{"compound": "Cd2Zn2S3Se", "space_group": "Pm", "method": "r2SCAN", "D_calc [g/cm3]": 4.762, "average nearest-neighbor distance [Å]": 2.396, "cell parameter a [Å]": 6.567, "cell parameter along the b axis [Å]": 4.015, "c-axis length [Å]": 7.020, "β (conventional cell) [°]": 90.29}
{"compound": "Hf2S3Te", "space_group": "Pm", "method": "HSEsol", "calculated min. direct gap [eV]": 0.651}
{"compound": "2H-SnS₂", "space_group": "No. 164", "system": "biaxially strained by -4.5% in the (0001) plane", "observed": "unstrained SnS2 (P-3m1): highest zone-centre phonon = 339 cm⁻¹ (single crystal, room-temperature far-infrared reflectivity)", "method": "rev-vdW-DF2", "remark": "without LO-TO splitting", "maximum zone-center phonon frequency (no LO-TO splitting) [1/cm]": 362}
{"compound": "CdTlCl", "space_group": "No. 129", "method": "r²SCAN+SOC", "DOS within ~0.4 eV of E_F [states/eV per atom]": 0.120}